C2H4CdN8O2 (P-1): theory against experiment

### Volume
| source | value | notes |
|---|---|---|
| expt. | 10.34 Å³/atom | 153 K, diffraction |
| r²SCAN+rVV10 | 10.01 Å³/atom | calculated |